DFT results

Q: What does r2SCAN give for Pr<sub>6</sub>Fe<sub>13</sub>In [I4/mcm] (remark: 4f moments left out; the magnetic order is undecided)?
A: The net magnetic moment μ is 0.00 μB/atom.

Task: estimate the r2SCAN result for Th<sub>3</sub>O<sub>4</sub>NH [P3m1].
Answer: net magnetic moment μ 0.00 μB/atom

Q: What does r²SCAN+rVV10 give for ZnCrReO<sub>6</sub> [P4<sub>2</sub>nm]?
A: The net magnetic moment μ is 0.00 μB/atom.

Q: What does r²SCAN+rVV10 give for CsAsO<sub>3</sub> [Pbcm]?
A: The net magnetic moment μ is 0.00 μB/atom.

Task: estimate the r2SCAN result for YFe<sub>4</sub>Co [P-6m2].
Answer: net magnetic moment μ 1.90 μB/atom

Task: estimate the r²SCAN+rVV10 result for Pb<sub>3</sub>Mn<sub>2</sub>Ru<sub>2</sub>O<sub>12</sub> [P-4m2].
Answer: net magnetic moment μ 0.01 μB/atom

Task: estimate the r²SCAN+U result for MgMnFeO<sub>4</sub> [Imma].
Answer: net magnetic moment μ 0.00 μB/atom

Task: estimate the r²SCAN+U result for GdVO3 [Pnma].
Answer: net magnetic moment μ 1.00 μB/atom

Q: What does r2SCAN give for Mo4NiP [P4/mcc]?
A: The net magnetic moment μ is 0.00 μB/atom.

Q: What does r2SCAN give for LuNiC2 [P4/nmm]?
A: The net magnetic moment μ is 0.00 μB/atom.

Q: What does r2SCAN give for CaScNi<sub>3</sub>Si<sub>4</sub> [Amm2]?
A: The net magnetic moment μ is 0.00 μB/atom.

Task: estimate the r2SCAN result for CsCoS2 [Cmce].
Answer: net magnetic moment μ 0.00 μB/atom

Q: What does r²SCAN+rVV10 give for Cs<sub>4</sub>ThO<sub>4</sub> [C2/m]?
A: The net magnetic moment μ is 0.00 μB/atom.

Task: estimate the PBE result for Cs2MoO2Cl4 [Imm2].
Answer: net magnetic moment μ 0.00 μB/atom

Q: What does PBE0 give for Li2CO3 [P3121]?
A: The net magnetic moment μ is 0.00 μB/atom.

Task: estimate the r²SCAN+U result for Mn<sub>7</sub>O<sub>8</sub> [I-4].
Answer: net magnetic moment μ 0.33 μB/atom

Task: estimate the r2SCAN result for BeV<sub>2</sub>O<sub>6</sub> [C2/c].
Answer: net magnetic moment μ 0.00 μB/atom

Measurements on Co0.75Mn0.25 (alloy, Fm-3m) find a saturation moment per atom of 0.5 μB (magnetisation).
Task: estimate the r2SCAN result for MnCo<sub>3</sub> [P6<sub>3</sub>/mmc].
Answer: net magnetic moment μ 2.19 μB/atom

Task: estimate the rev-vdW-DF2 result for (Br<sub>2</sub>O)(Cl<sub>2</sub>O) [Imma].
Answer: net magnetic moment μ 0.00 μB/atom

Task: estimate the r2SCAN result for ScPt2In [R-3m].
Answer: net magnetic moment μ 0.00 μB/atom

Q: What does r²SCAN+U give for CsKV<sub>2</sub>Cl<sub>6</sub> [P-6m2]?
A: The net magnetic moment μ is 0.00 μB/atom.

Q: What does PBE give for NaOCN [P31]?
A: The net magnetic moment μ is 0.00 μB/atom.

Q: What does r²SCAN+U give for KNaNiF<sub>5</sub> [Pmmm]?
A: The net magnetic moment μ is 0.00 μB/atom.

Task: estimate the r²SCAN+rVV10 result for ZrMoI<sub>7</sub> [C2/m].
Answer: net magnetic moment μ 0.00 μB/atom

Q: What does r2SCAN give for Mg<sub>7</sub>Sn<sub>2</sub>S<sub>11</sub> [Immm]?
A: The net magnetic moment μ is 0.00 μB/atom.

Task: estimate the r2SCAN result for Pa<sub>2</sub>Mo<sub>2</sub>O<sub>11</sub> [Cmm2].
Answer: net magnetic moment μ 0.00 μB/atom

Q: What does r2SCAN give for TaNiIr<sub>2</sub> [Cmcm]?
A: The net magnetic moment μ is 0.00 μB/atom.

Task: estimate the r2SCAN result for AlPS<sub>4</sub> [P-42c].
Answer: net magnetic moment μ 0.00 μB/atom

Task: estimate the r2SCAN result for LaMn<sub>2</sub>As<sub>2</sub> [I4/mmm].
Answer: net magnetic moment μ 0.00 μB/atom

Task: estimate the r2SCAN result for Mg₄TlSbAs₂ [P4/mmm, #123].
Answer: net magnetic moment μ 0.00 μB/atom

Q: What does r2SCAN give for LaYMg<sub>2</sub>Co<sub>4</sub> [Pmm2]?
A: The net magnetic moment μ is 0.77 μB/atom.

Task: estimate the r²SCAN+U result for BaNd<sub>2</sub>Fe<sub>2</sub>O<sub>7</sub> [P4<sub>2</sub>/mnm] (remark: 4f moments left out).
Answer: net magnetic moment μ 0.00 μB/atom